Calculated properties

crystal & symmetry & case & method & remark & result & expt. \\
\hline
Cs₂TiTeO₆ & Fm-3m & - & DD-r2SCANH & - & calculated VBM–CBM gap 2.05 eV & - \\
ScLaNi₄ & F-43m & - & r2SCAN & - & bulk resistivity at room temperature 39.9 uOhm cm & - \\
ZnInAlSe₄ & I-4 & - & MS1 & - & harmonic average of the effective mass of holes over crystal directions 0.407 mₑ & - \\
InSbS₄ & P2/m & under uniaxial strain of -1% in the [010] direction & r2SCAN+D3(BJ) & without LO-TO splitting & highest phonon wavenumber at q = 0 (without LO–TO splitting) 347 1/cm & - \\
CuO₂F₆ & P-1 & at 1 GPa & r2SCAN+D3(BJ) & - & softest optical mode frequency at q = 0 (negative if unstable) 73.59 1/cm & - \\
PbZn₂CdSe₂Te₂ & Cm & - & PBEsol & - & softest optical mode frequency at q = 0 (negative if unstable) 26.26 1/cm & - \\
PS & C2/c & - & LDA & - & calculated VBM–CBM gap 1.45 eV & - \\
Cs2RbMg3H9 & R-3m & - & PBEsol & - & atomic volume 15.6 A^3/atom & - \\
CdAs2PbO6 & R3 & - & SevenNet-l3i5 (machine-learned potential) & - & atomic volume 17.8 A^3/atom & - \\
rock-salt indium nitride & - & under uniaxial strain of +0.5% in the [111] direction & PET-OMAD-S (machine-learned potential) & - & strain energy 0.285 meV per atom; σ (uniaxial, tension positive) 1.462 GPa & - \\
Ta2O5 & Pmmn & +1.5% biaxial strain in the (001) plane & PBEsol & - & ε∞ (isotropic average) 5.428; orientationally averaged refractive index in the long-wavelength limit 2.330 & unstrained Ta2O5 (phase not stated): electronic permittivity 4.84 (from refractive index squared), refractive index 2.24 (single crystal, at 514.5 nm) \\
PbHgSeTe & P-6m2 & on the lattice of SnHgSeTe & HISS & - & calculated VBM–CBM gap 0.00 eV & - \\
Sr₂Cu₂CdO₂S₂ & I4/mmm & - & MACE-MPA-0 (machine-learned potential) & - & K0 64 GPa & - \\
B3PAsSb & Imm2 & - & r2SCAN & - & calculated VBM–CBM gap 0.67 eV & - \\
MgLuNi₂P₂ & P-3m1 & - & LDA & - & atomic volume 14.4 A^3/atom & - \\
SrLu₂S₂H₄ & I4/mmm & - & PBEsol & without LO-TO splitting & highest phonon wavenumber at q = 0 (without LO–TO splitting) 1099 1/cm & - \\
KTlI₂ & R3m & under uniaxial strain of +4.5% in the [11-20] direction & HSE06 & - & calculated direct band gap 3.583 eV; strain energy 2.894 meV per atom; σ (uniaxial, tension positive) 0.449 GPa & - \\
Hg3Zn5S5Se3 & P3m1 & -2.4% biaxial strain in the (0001) plane & PET-OMAD-S (machine-learned potential) & - & atomic volume 21.8 A^3/atom & - \\
Ag₂AuIn & P4/mmm & constrained to the Pd₂AuIn lattice & MACE-MPA-0 (machine-learned potential) & without LO-TO splitting & highest phonon wavenumber at q = 0 (without LO–TO splitting) 185 1/cm & - \\
AuPbCl₃ & Pm & constrained to the AgPbCl₃ lattice & PBEsol & - & softest optical mode frequency at q = 0 (negative if unstable) 42.55 1/cm; ε∞ (isotropic average) 3.921; orientationally averaged refractive index in the long-wavelength limit 1.980 & - \\
AlB & R-3m & constrained to the MgB lattice & vdW-DF-cx & - & calculated VBM–CBM gap 0.00 eV & - \\
FePd3 & R-3m & - & vdW-DF-cx & - & DOS within ~0.4 eV of EF 1.042 states/eV per atom; degree of spin polarisation around EF -53.93 %; highest spin magnetic moment among all atomic sites 3.244 μB & FePd3 (phase not stated): ordered moment 3 μB (for Fe) \\
ordered Ca₂NCl₀.₅I₀.₅ & P-6m2 & - & r2SCAN & without LO-TO splitting & highest phonon wavenumber at q = 0 (without LO–TO splitting) 493 1/cm & - \\
B20 manganese monogermanide & - & at 5 GPa & r2SCAN & - & DOS within ~0.2 eV of EF 0.438 states/eV per atom; degree of spin polarisation around EF -10.03 %; highest spin magnetic moment among all atomic sites 2.609 μB & MnGe (B20, P213) at ambient pressure: ordered moment 1.81 μB (for Mn, neutron powder diffraction) \\